DFT results

* C2F6Hg2O6S2 (#2), under an applied pressure of 1.5 GPa: r²SCAN+D3(BJ) unit-cell parameter a 4.931 Å, b-axis length 5.202 Å, cell length c 9.470 Å, ρ 4.843 g/cm³, ⟨dNN⟩ 1.479 Å, shortest center-to-vertex distance in the F coordination polyhedron 1.324 Å
* Y4CuSeS2 (#10): DFT (r2SCAN) unit-cell parameter a 6.944 Å, b-axis length 3.913 Å, cell length c 6.960 Å, ρ 5.213 g/cm³, ⟨dNN⟩ 2.794 Å, conventional unit cell angle β 108.7 deg
* NiPbF6 (#148): DFT (r2SCAN) unit-cell parameter a 5.081 Å, ρ 5.950 g/cm³, ⟨dNN⟩ 1.992 Å [experiment: a = 5.21, c = 14 Å]
* Cu3ZnAl2 (Imma), -1.2% biaxial strain in the (001) plane: DFT (r2SCAN) unit-cell parameter a 4.083 Å, b-axis length 5.879 Å, cell length c 12.49 Å, ρ 6.867 g/cm³, ⟨dNN⟩ 2.511 Å, shortest center-to-vertex distance in the Zn coordination polyhedron 2.528 Å
* C7H13ClN2O5 (#14): rVV10 unit-cell parameter a 6.463 Å, b-axis length 19.45 Å, cell length c 9.871 Å, ρ 1.587 g/cm³, ⟨dNN⟩ 1.196 Å, conventional unit cell angle β 125.7 deg [experiment: a = 6.673 Å (single crystal, 293 K, single-crystal X-ray diffraction, on the paper's own axes)]
* CrMnAs2 (Pmn21): DFT-PBEsol unit-cell parameter a 3.244 Å, b-axis length 5.562 Å, cell length c 6.110 Å, ρ 7.736 g/cm³, ⟨dNN⟩ 2.358 Å, shortest center-to-vertex distance in the Cr coordination polyhedron 2.357 Å
* Pb3STe2 (#71), under biaxial strain of -1.5% in the (010) plane: hybrid DFT (HSE06) unit-cell parameter a 4.390 Å, b-axis length 6.392 Å, cell length c 13.24 Å, ρ 8.122 g/cm³, ⟨dNN⟩ 3.066 Å, shortest center-to-vertex distance in the Pb coordination polyhedron 2.957 Å
* Ti3Pt2NiSi3 (P3m1), -1% uniaxial strain along [11-20]: DFT (r2SCAN) unit-cell parameter a 4.080 Å, cell length c 10.02 Å, ρ 7.830 g/cm³, ⟨dNN⟩ 2.453 Å, shortest center-to-vertex distance in the Ni coordination polyhedron 2.380 Å, longest Ni bond length in the first coordination shell 2.483 Å
* AgGe2As3 (#9): DFT (r2SCAN) unit-cell parameter a 7.021 Å, b-axis length 12.29 Å, cell length c 6.982 Å, ρ 5.537 g/cm³, ⟨dNN⟩ 2.448 Å, conventional unit cell angle β 108.0 deg
* ErZrCo2 (Fm-3m): DFT-PBEsol unit-cell parameter a 6.376 Å, ρ 9.644 g/cm³, ⟨dNN⟩ 2.761 Å, shortest center-to-vertex distance in the Co coordination polyhedron 2.761 Å, longest Co bond length in the first coordination shell 2.761 Å
* CuPS3 (#136), under an applied pressure of 3 GPa: hybrid DFT (HSE06) unit-cell parameter a 5.128 Å, cell length c 14.95 Å, ρ 3.221 g/cm³, ⟨dNN⟩ 2.072 Å, shortest center-to-vertex distance in the P coordination polyhedron 1.997 Å, longest P bond length in the first coordination shell 2.094 Å [experiment: CuPS3 (P42/mnm) at ambient pressure: a = 5.256, c = 15.066 Å (X-ray diffraction)]
* SrS3 (#41), under biaxial strain of -1.2% in the (001) plane: hybrid DFT (HSE06) unit-cell parameter a 6.902 Å, b-axis length 7.981 Å, cell length c 7.319 Å, ρ 3.028 g/cm³, ⟨dNN⟩ 2.291 Å, shortest center-to-vertex distance in the Sr coordination polyhedron 2.991 Å
* pyrochlore Y2V2O7, under biaxial strain of +1.5% in the (111) plane: DFT (r2SCAN) unit-cell parameter a 10.07 Å, ρ 5.103 g/cm³, ⟨dNN⟩ 2.004 Å, shortest center-to-vertex distance in the Y coordination polyhedron 2.179 Å, longest Y bond length in the first coordination shell 2.181 Å, strain perpendicular to the (111) plane -1.072 % [experiment: unstrained Y2V2O7 (Fd-3m): a = 10.014 Å (X-ray diffraction)]
* TaNb5C6 (#155), under biaxial strain of -1.5% in the (0001) plane: DFT (r2SCAN) unit-cell parameter a 6.311 Å, cell length c 13.39 Å, ρ 7.739 g/cm³, ⟨dNN⟩ 2.101 Å, shortest center-to-vertex distance in the C coordination polyhedron 2.097 Å, longest C bond length in the first coordination shell 2.241 Å
* Cs4AsI (#166): DFT (r2SCAN) unit-cell parameter a 6.387 Å, cell length c 30.09 Å, ρ 3.437 g/cm³, ⟨dNN⟩ 3.645 Å
* SnF4 (#15), under an applied pressure of 3 GPa: HSE06+D3 unit-cell parameter a 9.570 Å, b-axis length 4.870 Å, cell length c 4.861 Å, ρ 5.828 g/cm³, ⟨dNN⟩ 2.068 Å, shortest center-to-vertex distance in the Sn coordination polyhedron 2.067 Å [experiment: SnF4 (tetragonal, I4/mmm) at ambient pressure: density = 4.78 g/cm³ (298 K)]